Simulation summary

## zincblende WN, at 8 GPa
DFT (PBE) results
mass per unit volume: 13.35 g/cc
average nearest-neighbour interatomic distance: 1.999 angstrom
closest interatomic contact involving tungsten: 1.999 angstrom
observed: WN (phase not stated) at ambient pressure: density = 15940 kg/m³

## Ge2 Ni2 Sr1 (space group I4/mmm)
DFT (PBEsol) results
mass per unit volume: 6.708 g/cc
average nearest-neighbour interatomic distance: 2.530 angstrom
lattice parameter a: 4.128 angstrom
length of lattice vector c: 10.18 angstrom
mean bond length between the Sr site and its 18 nearest neighbours: 3.306 angstrom
observed: a = 4.17, c = 10.25 Å

## Hf2ZrCN2 (space group I4/mmm)
DFT (PBEsol) results
mass per unit volume: 11.45 g/cc
average nearest-neighbour interatomic distance: 2.260 angstrom
lattice parameter a: 3.213 angstrom
length of lattice vector c: 13.71 angstrom
mean bond length between the Zr site and its 6 nearest neighbours: 2.295 angstrom

## Cu1 Mo3 Ta1 W1 (space group R3m)
DFT-LDA results
mass per unit volume: 13.09 g/cc
average nearest-neighbour interatomic distance: 2.648 angstrom
lattice parameter a: 4.988 angstrom
length of lattice vector c: 12.65 angstrom
mean bond length between the Mo site and its 6 nearest neighbours: 2.513 angstrom